Simulation summary

At the MACE-MPA-0 (machine-learned potential) level, BaSrTa$_{2}$O$_{6}$ (P4/mmm) shows an elastic constant C44 of 51.79 GPa, a Poisson's ratio (Hill average) of 0.317, a longitudinal speed of sound in a polycrystal of 5.680 km/s, a transverse speed of sound in a polycrystal of 2.941 km/s and an elastic Debye temperature of 409.1 K.
According to r2SCAN+rVV10, GaInN$_{2}$ (P$\bar{4}$m2) (pressurized to 1.5 GPa) has a volume of 13.1 Å³/atom.
According to DFT (PBEsol), AgMgBO3 (P63/mmc) (remark: doubtful) has a hole mass (harmonic mean over directions) of 1.236 m_e.
According to AM05, AlB$_{3}$N$_{4}$ (C2/m) (+1% biaxial strain parallel to (001)) has a theoretical band gap of 2.77 eV.
According to GFN1-xTB (tight binding), gallium(III) nitride (P6$_{3}$/mmc) has an energy relative to the wurtzite structure of 429.5 meV/atom.
At the revPBE level, NaCl-type yttrium monosulphide (constrained to the ErS lattice) shows a density of states within about 0.2 eV of the Fermi level of 0.460 states/eV per atom and a mean Fermi velocity of 8.691 10⁵ m/s.
According to PET-MAD-S 1.6 (machine-learned potential), NaAuAs (P6$_{3}$/mmc) has a lowest optical phonon at the zone centre (negative if imaginary) of 23.38 cm⁻¹.
At the GW (G0W0@PBE) level, InAl$_{2}$P$_{3}$ (P3m1) shows a theoretical smallest direct gap of 2.730 eV.
At the DFT-LDA level, YAlN2 (R-3m) shows a theoretical smallest direct gap of 0.999 eV.
At the DFT (PBE) level, B2 rhodium aluminide (remark: doubtful) shows a density of states within about 0.2 eV of the Fermi level of 0.276 states/eV per atom and a mean Fermi velocity of 4.897 10⁵ m/s.
According to DFT-LDA, NBT (P4mm) (+1% biaxial strain parallel to (001)) has a lowest optical phonon at the zone centre (negative if imaginary) of 34.59 cm⁻¹, a mean electronic relative permittivity of 6.208, a long-wavelength refractive index (mean over directions) of 2.492 and a birefringence (extraordinary less ordinary index) of -0.069. Experiment gives Na0.5Bi0.5TiO3 (alloy, R3c) a refractive index of 2.346 (film, at 2066 nm, ellipsometry).
At the DFT (r2SCAN) level, ScY$_{2}$Al$_{3}$N$_{6}$ (P3m1) shows an energy of formation of -1.51 eV/atom.